Formula	Space group	System	Theory	Result	measured
R8 Si	R-3, rhombohedral	-	PET-OMAD-S (machine-learned potential)	volume per atom 17.6 Å3/atom	Si (Fd-3m): volume = 20.02 Å³/atom (298 K, diffraction)
InN	F-43m	+3% uniaxial strain along [110]	GFN1-xTB (tight binding)	strain-induced change in total energy 3.873 meV atom⁻¹; stress along the uniaxial loading direction (positive for tension) 2.574 GPa	-
ordered Cd0.5Zn0.5Se	P-4m2, tetragonal	(001)-plane biaxial strain: +2%	r2SCAN meta-GGA	orientationally averaged effective hole mass (harmonic average) 0.264 m_e; strain-induced change in total energy 3.133 meV atom⁻¹; average in-plane stress (tensile positive) 1.103 GPa	-
HfPtS4	P2/m, monoclinic	in the unit cell of HfPtSe4	PBE+D3(BJ)	mean distance to the closest neighbouring atom 2.465 Å; average distance from the S site to its 3 nearest neighbors 2.508 Å	-